Calculated properties

CuNb$_{4}$S$_{8}$ [P6$_{3}$/mmc, hexagonal] by r²SCAN -> average Bader volume of Cu 11.0 Å3, average Bader volume of Nb 12.8 Å3, average Bader volume of S 21.9 Å3
α-strontium metasilicate [C2/c, monoclinic] by r²SCAN -> band gap pressure coefficient 52.7 meV/GPa, calculated change in band gap per unit volumetric strain -4.13 eV, calculated volume deformation potential of the minimum direct band gap -3.83 eV, bulk modulus 78.4 GPa; vs experiment: SrSiO3 (Pm-3m): bulk modulus = 211 GPa (diamond-anvil cell P-V data)
Y$_{2}$ScIr$_{4}$Ga$_{3}$ [P$\bar{4}$m2, tetragonal] by r²SCAN -> V$_{zz}$ at the Y nucleus 1.19 ×10²¹ V/m², quadrupole asymmetry parameter for yttrium 0.39, V$_{zz}$ at the Sc nucleus 1.13 ×10²¹ V/m², quadrupole asymmetry parameter for scandium 0.00, absolute value of the nuclear quadrupole coupling constant of scandium 6.00 MHz, highest Sc NQR frequency 1.29 MHz
NiSnTe [Pca2$_{1}$, orthorhombic] by r²SCAN -> electronic density of states N(E$_{F}$) with SO coupling 0.20 per eV per atom
Hf4SiC2S [P-6m2] by r²SCAN -> width of the hyperbolic region 0.00 eV, mean imaginary part of the interband dielectric function from 800 to 2500 nm 27
Sr$_{3}$Zn$_{4}$Sn$_{2}$ [C2/m, monoclinic] by r²SCAN -> average partial charge on strontium by Bader partitioning 1.38 e, average partial charge on zinc by Bader partitioning -0.43 e, average partial charge on tin by Bader partitioning -1.20 e
K$_{3}$LaPu$_{2}$S$_{6}$ [C2/m, monoclinic] by r2SCAN+rVV10 -> m$_{e}$* (DOS) 7.8 m0, effective density of states in the conduction band at room temperature 5.5e+20 cm^-3, energy of the next same-spin conduction band above the lowest conduction band 0.02 eV, E$_{CBM}$(opposite spin) − E$_{CBM}$ 0.81 eV, effective hole mass 8.6 m0, hole density-of-states effective mass 3.8 m0
GdAuIn [P$\bar{6}$2m, hexagonal] by r²SCAN -> E$_{f}$ -0.82 eV per atom
YHfRh$_{2}$ [P4/mmm, tetragonal] by r²SCAN -> imaginary part of the dielectric constant due to interband transitions at 3 eV 9.1, imaginary part of the dielectric constant due to interband transitions at 5 eV 12
SnGe$_{4}$Te$_{5}$ [Immm, orthorhombic] by HSE06 -> calculated lowest direct bandgap 0.24 eV, calculated band gap in the presence of spin-orbit coupling 0.11 eV, calculated minimum direct band gap with spin-orbit coupling 0.11 eV
Mo2As3 [C2/m] by r²SCAN -> reflection dip wavelength λ$_{dip}$ 570 nm, reflectance at the dip 44 %
rubidium hydrogen selenate (RbHSeO$_{4}$) [P1, triclinic] by r²SCAN -> bulk modulus B 20 GPa